KSbN2 (space group R-3m, No. 166) | DFT (r2SCAN) | volume: 14.4 Å³/atom
W2Al (space group P-3m1), no spin | DFT (PBE) | volume: 15.7 Å³/atom
LiMgC2N (space group P63mc, No. 186) | r²SCAN+rVV10 | volume: 10.3 Å³/atom
Mn9O8F2 (space group P2, No. 3) | r²SCAN+U | volume: 14.3 Å³/atom
Li3Sc6Ag5Si4 (space group P-62m, No. 189) | DFT (r2SCAN) | volume: 17.9 Å³/atom
Li2CdAl2Te5 (space group Cm, No. 8) | HSEsol | volume: 30.0 Å³/atom
V5O4F2 (space group P-3m1, No. 164) | r²SCAN+U+rVV10 | volume: 10.5 Å³/atom
CoMn2S2Br2 (space group P-4m2, No. 115) | r²SCAN+rVV10 | volume: 23.7 Å³/atom
NiAl (space group P213, No. 198) | DFT (r2SCAN) | volume: 12.0 Å³/atom [expt.: NiAl (Pm-3m): volume = 11.96 Å³/atom (diffraction)]
NaMn4HO4 (space group I-4, No. 82) | DFT (r2SCAN) | volume: 12.5 Å³/atom
Hf2Ir2PtZn (space group P-3m1, No. 164) | DFT (r2SCAN) | volume: 16.5 Å³/atom
AgF2 (space group P41212, No. 92) | hybrid DFT (HSE06) | volume: 15.0 Å³/atom [expt.: AgF2 (Pbca): volume = 13.59 Å³/atom (diffraction)]
DyB3O6 (space group C2/c) | r²SCAN+rVV10 | volume: 9.4 Å³/atom
LiSbF6 (space group R-3) | DFT (r2SCAN) | volume: 12.7 Å³/atom
NaTi2O4 (space group I-4m2) | DFT (r2SCAN) | volume: 10.9 Å³/atom [expt.: NaTi2O4 (Pnma): volume = 10.51 Å³/atom (diffraction)]
Cs5GdTe4 (space group P-4m2, No. 115) | DFT (PBE) | volume: 61.7 Å³/atom